First-principles data

formula, symmetry, system, theory, remark, result, experimental value
ZrMoSi4, P2, -, r2SCAN, -, density of states within about 0.4 eV of the Fermi level 0.265 states/eV per atom, -
SnSi₅C₆, "P3m1, No. 156", under uniaxial strain of -2% in the [0001] direction, GFN1-xTB (tight binding), -, volume 11.4 Å³/atom, -
Sc₂GaAlO₆, "R3, No. 146", in the In₂GaAlO₆ lattice, PBEsol, -, calculated smallest direct gap 3.732 eV, -
TaMoTe₄, "P6̄m2, No. 187", -, LDA, -, density of states within about 0.2 eV of the Fermi level 0.549 states/eV per atom, -
SrCaFeBiO₆, "F4̄3m, No. 216", -, vdW-DF-cx, -, magnetic moment 0.29 μB/atom, -
scandium niobate (ScNbO₄), "P4̄m2, No. 115", -, r2SCAN, -, hole mass (harmonic mean over directions) 1.259 m_e, -
Pb₅C₄Ge, "R3m, No. 160", -, rev-vdW-DF2, -, density 8.978 g/cm³; mean distance to the nearest neighbour 2.356 Å; lattice constant a 3.862 Å; lattice constant c 49.69 Å; mean distance from the Pb site to its first shell of neighbours 2.341 Å, -
Pb₂CGe, "P4̄m2, No. 115", -, r2SCAN, -, volume 25.3 Å³/atom, -
PtCu₂, "Fm3̄m, No. 225", in the PtAl₂ lattice, MACE-MPA-0 (machine-learned potential), -, shear modulus (Hill average) 6.46 GPa; Young's modulus (Hill average) 18.87 GPa; elastic constant C11 91.30 GPa; elastic constant C12 75.75 GPa; elastic constant C44 5.70 GPa, -
VRu₂IrO₈, "Imm2, No. 44", at p = 10 GPa, r2SCAN, -, lattice constant a 6.288 Å; lattice constant b 6.334 Å; lattice constant c 6.006 Å; density 7.959 g/cm³; mean distance to the nearest neighbour 1.891 Å; mean distance from the V site to its 6 nearest neighbours 1.889 Å, -
tetragonal BaTiO3, P4mm, -, HSE06, -, calculated smallest direct gap 3.647 eV, "smallest direct gap 3.13 eV (tetragonal, single crystal, 298 K, from k^2 extrapolation, optical absorption edge)"
ordered W₀.₅Mo₀.₅Te₂, "P6̄m2, No. 187", "+4.5% equibiaxial strain in (0001), other strain components zero", GLLB-SC, -, hole mass (harmonic mean over directions) 1.180 m_e, -
rock-salt CoO, Fm-3m, -, PBEsol, not the ground state, volume 9.1 Å³/atom, volume 9.71 Å³/atom (diffraction)
WSTe, R3m, -, PBE, doubtful: it includes the strain energy of another functional's geometry, formation energy -0.37 eV/atom, -
Ga2PAs, Pmn21, -, HSE06, -, calculated smallest direct gap 1.841 eV, "GaP0.5As0.5 (alloy, F-43m): smallest direct gap 2.04 eV (polycrystal, 1e+17 carriers per cm³, 300 K, electroreflectance)"
Li₂TaNbO₆, "I4mm, No. 107", -, BLYP, -, volume 13.1 Å³/atom, -
VNbS₄, -, "2D sheet, strained +4% along both in-plane axes", PBEsol, -, density of states within about 0.2 eV of the Fermi level 0.649 states/eV per atom; spin polarisation near the Fermi level -38.62 %; largest spin moment on one atom 0.727 μB, -
LuTlTe₂, "I4/mcm, No. 140", -, r2SCAN, -, lowest optical phonon at the zone centre (negative if imaginary) 14.70 cm⁻¹, -
ordered Si₀.₅Ge₀.₅, "P6₃mc, No. 186", "-4.5% equibiaxial strain in (112̄0), other strain components zero", GFN1-xTB (tight binding), -, calculated band gap 0.00 eV, "Si0.5Ge0.5 (alloy, amorphous): optical gap 1.45 eV (film, hydrogenated a-Si,Ge:H, about 50 at.% Ge, glow discharge, Tauc plot)"
BaCaCu2O4, Amm2, at 4 GPa, PET-OMAD-S (machine-learned potential), -, volume 13.8 Å³/atom, -
MgCuO₂, "Amm2, No. 38", -, PBE, -, density 5.190 g/cm³; mean distance to the nearest neighbour 2.109 Å; lattice constant a 4.243 Å; lattice constant b 4.244 Å; lattice constant c 12.78 Å; mean distance from the Cu site to its 6 nearest neighbours 2.130 Å, -
spinel MnTi₂O₄, -, under uniaxial strain of +3% in the [001] direction, PET-OMat-S (machine-learned potential), -, volume 11.7 Å³/atom, -
Ge₂ZrTiO₆, "I4mm, No. 107", -, PBE, -, formation energy -2.23 eV/atom, -
Al2PAs, P3m1, +1% uniaxial strain along [0001], RPBE, -, electron effective mass 0.35 m_e, -